DFT results

According to HSE06, L10 FePt (space group P4/mmm) (remark: without LO-TO splitting) has a highest-frequency Γ mode without LO–TO splitting of 239 cm-1.
At the r2SCAN+rVV10 level, tetragonal HfRuNiSi2 (space group I-4m2) shows an electronic density of states near the Fermi level (within about 0.2 eV) of 0.414 states/eV per atom.
At the optB86b-vdW level, monoclinic PdTeO4 (space group C2/c) shows a theoretical direct band gap of 0.946 eV.
Experimentally, ZrC (Fm-3m) has a volume of 12.98 Å³/atom (298 K, diffraction). At the HSE06 level, rocksalt zirconium carbide (space group Fm-3m) shows a volume of 13 Å³ per atom.
At the HSE06 level, tetragonal In2Al3P5 (space group I-4m2) (at a pressure of 3 GPa) shows a theoretical electronic band gap of 2.0 eV.
According to r2SCAN+D3(BJ), trigonal PtTeS (space group P3m1) has a ρ_calc of 9.427 g/cm^3, a ⟨dNN⟩ of 2.540 Å, a mean bond length at the S site for 3-fold coordination of 2.499 Å and a mean bond length at the Te site for 3-fold coordination of 2.622 Å.
At the r2SCAN level, orthorhombic NiSi (nickel monosilicide) (space group Pmmn) (strained +3.38% in shear between [001] and [010]) shows a ⟨dNN⟩ of 2.330 Å, a distance from nickel to the closest atom in its first coordination shell of 2.330 Å and a d_max from Ni to its first coordination shell of 2.687 Å.
At the HSE06+D3 level, monoclinic AlClBrI (space group P21/m) (remark: without LO-TO splitting) shows a highest-frequency Γ mode without LO–TO splitting of 557 cm-1.
According to HISS, Sc3BiAs4O16 (space group P2) has a volume of 11 Å³ per atom.
At the PBEsol level, orthorhombic GeSiO4 (space group Cmmm) (under biaxial strain of +1.6% in the (010) plane, other dimensions fixed) shows an energy relative to the unstrained structure of 10.28 meV per atom and an average of the two in-plane principal stresses (tension taken as positive) of 11.66 GPa.
According to r2SCAN+rVV10, monoclinic Hf2NiS4 (space group Cm) (remark: doubtful: the gap is so narrow that the bands may be inverted) has a hole eff. mass (directional harmonic avg.) of 0.446 m0.
According to PBEsol, TaPd2P2 (space group P-3m1) (remark: without LO-TO splitting) has a highest-frequency Γ mode without LO–TO splitting of 350 cm-1.